DFT results

formula	symmetry	lab value	theory	remark	computed VBM–CBM gap [eV]
ScMg2Sn	P4/mmm	-	r2SCAN+rVV10	-	0.00
CaGe₃Se₄	R3m, rhombohedral	-	HSEsol	-	0.96
strontium pyroantimonate weberite	-	band gap 4.0 eV (weberite)	HSE06	-	3.31
In₄Se₃S	P6₃mc, hexagonal	-	HSE06	-	1.36
AcPt₂In₄ intermetallic	Pnma, orthorhombic	-	r²SCAN	-	0.00
Sc₂GeO₅	C2/c, monoclinic	-	DD-r2SCANH with spin-orbit coupling	-	7.53
TaON (tantalum oxide nitride)	C2/m, monoclinic	band gap 2.03 eV (powder, optical)	DD-RSH-CAM with spin-orbit coupling	-	3.86
CaBiTaO5	Pbca	-	r²SCAN	-	3.58
AlGeP	P3m1	-	HSE06	-	1.27
ScSbTe	Pnma, orthorhombic	-	HSE06	-	0.27
Tm3B5O12	Pmna	-	DD-r2SCANH	4f levels left out	8.69
Gd₂OSe₂	Pnma, orthorhombic	-	HSE06	-	2.50
Ba₅YO₆ (barium yttrium oxide)	C2/m, monoclinic	-	rev-vdW-DF2	-	0.00
cubic SrSnO3	Pm-3m	SrSnO3 (perovskite, Pnma): optical gap 4.06 eV	QSGW	-	5.10
KNa2P	Pmmn	-	HSEsol	-	0.89
PbSb₂Te₄	R3̄m, rhombohedral	-	HSE06	-	0.42